DFT results

Within r2SCAN, the (11-20) surface of CaZnO2 (R-3m) (4.8 Å film) is found to have an electron affinity of 2.6 eV.
Within PBEsol, a (100) slab of rutile germanium oxide (P42/mnm, no. 136) (11.1 Å film) is found to have an electron affinity of 6.4 eV.
An isolated sheet of SnGeS2Se2 (P2/m, no. 10) (1 layer) was studied in PBEsol+D3(BJ), where its electron affinity equals 5.6 eV.
Within rev-vdW-DF2, a (0001) slab of beta-silicon nitride (5.8 Å film) is found to have an electron affinity of 4.1 eV. When Si3N4 (amorphous) is measured, the electron affinity is 2.1 eV.
Within LDA, the (001) surface of pyrite-type PtSb2 (Pa-3) (6.5 Å film) is found to have an electron affinity of 4.7 eV.
Within PBE+D3, an isolated sheet of indium monoselenide (R3m, no. 160) (3 layers) is found to have an electron affinity of 4.7 eV. As measured, InSe (layered, R3m) has an electron affinity of 4.45 eV (few layers).
A (110) slab of magnesia (9.0 Å film) was studied in PBEsol+D3(BJ), where its electron affinity equals 2.7 eV. Experimentally, MgO (Fm-3m) has an electron affinity of 1 eV.
Within WC, indium incorporated on the tin sublattice (In_Sn) in a sheet of SnZnS2 (11.1% In) (remark: doubtful) is found to have an electron affinity of 5.4 eV.
Neutral antisite zirconium on the hafnium sublattice (Zr_Hf) (next to 2 S and 4 Se) in a sheet of Hf2ZrS3Se3 (27-atom cell) was studied in WC (remark: doubtful), where its electron affinity equals 5.1 eV.
The (11-20) surface of In3PAs2 (P3m1) (8.5 Å film) was studied in PBEsol, where its electron affinity equals 4.0 eV.
Within PBE, a (100) slab of HZO (C2/m, no. 12) (5.9 Å film) (remark: doubtful: the cells may differ in a second way, such as a distortion that only some of them made, so their differences needn't come from the stated change) is found to have an electron affinity of 2.6 eV.
A (100) slab of Cs2PdI6 (I4/mmm, no. 139) (13.8 Å film) was studied in PBE, where its electron affinity equals 5.4 eV.